PBE0 gives monoclinic La₃NOS₂ (C2/m, no. 12) ([100]–[010] shear strain: +2.25%) a calculated VBM–CBM gap of 3.65 eV.
MS0 gives cubic RhRuP (F4̄3m, no. 216) a calculated VBM–CBM gap of 0.00 eV.
r2SCAN meta-GGA predicts that rhombohedral PbAg₂SrCl₆ (R3̄, no. 148) (+1.5% strain along [11̄00], no Poisson relaxation) has a calculated VBM–CBM gap of 3.72 eV.
DD-r²SCANH gives tetragonal RbNaSeO₄ (I4̄, no. 82) a calculated VBM–CBM gap of 9.07 eV.
r2SCAN meta-GGA predicts that LaAgBi2 (P4/nmm) has a calculated VBM–CBM gap of 0.00 eV.
HSE06 hybrid DFT gives rhombohedral AgNaF₆ (R3̄, no. 148) (+1% axial strain in the [11̄00] direction) a calculated VBM–CBM gap of 3.61 eV.
HISS predicts that trigonal Al₂Hf₃ZrC₂ (P3m1, no. 156) has a calculated VBM–CBM gap of 0.00 eV.
HISS gives Ga6P2As3Sb (P3m1) a calculated VBM–CBM gap of 0.62 eV.
GW (G0W0@PBE) gives Cd2As3P (C2) a calculated VBM–CBM gap of 0.81 eV.
GW (G0W0@r²SCAN) gives InGaS2Se (Cmc21) a calculated VBM–CBM gap of 2.59 eV.
optB88-vdW gives tetragonal Rh₆ZrSc (P4/mmm, no. 123) a calculated VBM–CBM gap of 0.00 eV.
DFT (PBEsol) gives alpha-W (+1% axial strain in the [111] direction) a calculated VBM–CBM gap of 0.00 eV. When unstrained W (Im-3m) is measured, the band gap is 0 eV (a metal, no gap).
DSH predicts that rhombohedral In₂Sb₂S₃Se₃ (R3m, no. 160) has a calculated VBM–CBM gap of 1.28 eV.
r²SCAN+D3(BJ) gives NaAlH4 (Cmcm) (on the lattice of NaGaH4) a calculated VBM–CBM gap of 5.37 eV.
r2SCAN meta-GGA predicts that cubic Ru₂Ti (Fd3̄m, no. 227) (with the lattice vectors of TiCo₂) has a calculated VBM–CBM gap of 0.00 eV.
HSE06 hybrid DFT predicts that ScV2Ga4 (I4/mmm) has a calculated VBM–CBM gap of 0.00 eV.